DFT results

Task: estimate the DFT-PBEsol result for ZrSi (zirconium silicide) [Cmmm, orthorhombic] (remark: without LO-TO splitting).
Answer: top zone-centre optical mode 330 cm⁻¹

Task: estimate the PET-OMat-S (machine-learned potential) result for LaAl₂BiO₆ (lanthanum aluminum bismuth oxide) [R32, rhombohedral] (remark: without LO-TO splitting).
Answer: top zone-centre optical mode 712 cm⁻¹

Task: estimate the MACE-MPA-0 (machine-learned potential) result for Ga12P6BiSb4As [Cm] (remark: without LO-TO splitting).
Answer: top zone-centre optical mode 336 cm⁻¹

Task: estimate the PET-OMat-S (machine-learned potential) result for AgLi₂N (silver lithium nitride) [P4/mmm, tetragonal] (remark: without LO-TO splitting).
Answer: top zone-centre optical mode 654 cm⁻¹

Q: What does PET-OMAD-S (machine-learned potential) give for the Lu-Sc-Zn compound Lu₂ScZn₉ [P3̄m1, trigonal] (remark: without LO-TO splitting)?
A: The top zone-centre optical mode is 217 cm⁻¹.

Q: What does MACE-MPA-0 (machine-learned potential) give for RbK₂Mn₂F₇ (rubidium potassium manganese fluoride) [I4/mmm, tetragonal] (+0.5% biaxial strain in the (001) plane) (remark: not the ground state; without LO-TO splitting)?
A: The top zone-centre optical mode is 368 cm⁻¹.

Q: What does DFT-PBE give for NaLaS₂ (sodium lanthanum sulfide) [R3̄m, rhombohedral] (remark: doubtful; without LO-TO splitting)?
A: The top zone-centre optical mode is 241 cm⁻¹.

Q: What does PET-MAD-S 1.6 (machine-learned potential) give for rock-salt ZrN [Fm-3m] (+2.4% biaxial strain in the (001) plane) (remark: without LO-TO splitting)?
A: The top zone-centre optical mode is 491 cm⁻¹.

Q: What does PET-OMAD-S (machine-learned potential) give for WTa₃N₄ (tungsten tantalum nitride) [P3̄m1, trigonal] (remark: without LO-TO splitting)?
A: The top zone-centre optical mode is 600 cm⁻¹.

Experimentally, TlCl (CsCl type, Pm-3m) has a zone-centre TO phonon of 63.02 cm⁻¹.
Task: estimate the MACE-MPA-0 (machine-learned potential) result for rock-salt TlCl (remark: without LO-TO splitting).
Answer: top zone-centre optical mode 52 cm⁻¹

When Si0.5Ge0.5 (diamond-type random alloy, Fd-3m) is measured, the highest zone-centre phonon is 490 cm⁻¹ (film, 300 K, Raman scattering).
Q: What does rSCAN give for 2H-SiGe (+3% biaxial strain in the (0001) plane) (remark: without LO-TO splitting)?
A: The top zone-centre optical mode is 405 cm⁻¹.

Task: estimate the DFT-r2SCAN result for the La-Hg compound LaHg₂ [P6/mmm, hexagonal] (-3% biaxial strain in the (0001) plane, other dimensions held) (remark: doubtful: differences from other cells or methods may come from unequal k-meshes, smearings or other settings; without LO-TO splitting).
Answer: top zone-centre optical mode 138 cm⁻¹

Q: What does DFT-PBEsol give for TiSiO₄ [Cmmm, orthorhombic] (remark: without LO-TO splitting)?
A: The top zone-centre optical mode is 849 cm⁻¹.

Q: What does DFT (LDA) give for CaF2-type CoSi₂ (-1.2% uniaxial strain along [111]) (remark: without LO-TO splitting)?
A: The top zone-centre optical mode is 358 cm⁻¹.

Q: What does DFT-PBE give for the Na-Zn-Cd compound Na₆ZnCd₂ [C2/m, monoclinic] (remark: without LO-TO splitting)?
A: The top zone-centre optical mode is 173 cm⁻¹.

Task: estimate the PET-OMat-S (machine-learned potential) result for the Pt-Co-Al compound Pt₃CoAl₄ [R3, rhombohedral] (remark: without LO-TO splitting).
Answer: top zone-centre optical mode 359 cm⁻¹